DFT results

With r2SCAN meta-GGA, we obtain for MgAl2O4 spinel (Fd-3m) a mean atomic volume of 9 Å³ per atom. In the lab, it shows a volume of 9.42 Å³/atom (diffraction).
Calculations on LiSrTe2 (No. 129) with DFT (PBE) yield a mean atomic volume of 30 Å³ per atom.
With r2SCAN meta-GGA, we obtain for Rb2CoMnO4 (No. 82) a mean atomic volume of 16 Å³ per atom.
Calculations on Rb3NiO3 (No. 12) with r2SCAN meta-GGA yield a mean atomic volume of 20 Å³ per atom.
Calculations on RbAuF3 (Pm-3m) with r2SCAN meta-GGA yield a mean atomic volume of 17 Å³ per atom.
With r2SCAN meta-GGA, we obtain for K2Au3Pb (P63/mmc) a mean atomic volume of 26 Å³ per atom.
Calculations on Sm2MgS4 (Fd-3m) with DFT (PBE) yield a mean atomic volume of 26 Å³ per atom.
With DFT (PBE), we obtain for ScSeCl (No. 59) a mean atomic volume of 29 Å³ per atom.
With r2SCAN+U, we obtain for Li11Ni5O16 (No. 8) a mean atomic volume of 8 Å³ per atom.
With r2SCAN meta-GGA, we obtain for ScPtBe (No. 194) (spin-paired calculation) a mean atomic volume of 16 Å³ per atom.
With r2SCAN+U, we obtain for spinel Co2TiO4 (No. 227) a mean atomic volume of 11 Å³ per atom.
With r2SCAN meta-GGA, we obtain for Na3TlBi2 (No. 141) a mean atomic volume of 28 Å³ per atom.
With DFT (PBE), we obtain for HgCrF6 (No. 148) a mean atomic volume of 15 Å³ per atom. Experimentally, it has a volume of 13.54 Å³/atom (diffraction).
Calculations on NaVO3 (No. 15) with r2SCAN+rVV10 yield a mean atomic volume of 11 Å³ per atom. As measured, NaVO3 (Cc) has a volume of 13.74 Å³/atom (diffraction).
With r2SCAN+D4, we obtain for VIOF6 (No. 2) a mean atomic volume of 16 Å³ per atom.
With r2SCAN meta-GGA, we obtain for LiMo2S4F (No. 166) a mean atomic volume of 17 Å³ per atom.
With rev-vdW-DF2, we obtain for tetragonal YOCl a mean atomic volume of 17 Å³ per atom. When it is measured, the volume is 16.75 Å³/atom (diffraction).
With r2SCAN+D4, we obtain for C4O2N4S2 (No. 12) a mean atomic volume of 15 Å³ per atom.
With r2SCAN meta-GGA, we obtain for K2Ni3O4 (No. 166) a mean atomic volume of 15 Å³ per atom.
Calculations on LaO(O3) (No. 54) with r2SCAN+rVV10 yield a mean atomic volume of 14 Å³ per atom.
Calculations on Sn (No. 65) with r2SCAN meta-GGA yield a mean atomic volume of 36 Å³ per atom. Experimentally, Sn (I41/amd) has a volume of 27.06 Å³/atom (298 K, diffraction).
Calculations on Bi2HfO4Se (No. 7) with r2SCAN+rVV10 yield a mean atomic volume of 16 Å³ per atom.
Calculations on LaCdBiO (No. 129) with DFT (PBE) yield a mean atomic volume of 24 Å³ per atom.
With r2SCAN+D4, we obtain for SiH2Se (No. 52) a mean atomic volume of 17 Å³ per atom.
Calculations on Zr2Bi (No. 59) with DFT (PBE) yield a mean atomic volume of 24 Å³ per atom.
With r2SCAN+D4, we obtain for AsClF4 (No. 63) a mean atomic volume of 18 Å³ per atom.
With r2SCAN+U, we obtain for Ac2TiMoO6 (P21/c) a mean atomic volume of 14 Å³ per atom.
Calculations on CrGeVAsO8 (No. 44) with r2SCAN meta-GGA yield a mean atomic volume of 10 Å³ per atom.
Calculations on Ba4Cd5Bi8 (No. 12) (spin-paired calculation) with r2SCAN meta-GGA yield a mean atomic volume of 34 Å³ per atom.
Calculations on BaHgSiTe4 (No. 82) with HSE06+D3 yield a mean atomic volume of 33 Å³ per atom.
With r2SCANh, we obtain for RaAlSiH (P63mc) a mean atomic volume of 22 Å³ per atom.
With r2SCAN meta-GGA, we obtain for Y4Ga3 (P4/mmm) a mean atomic volume of 25 Å³ per atom.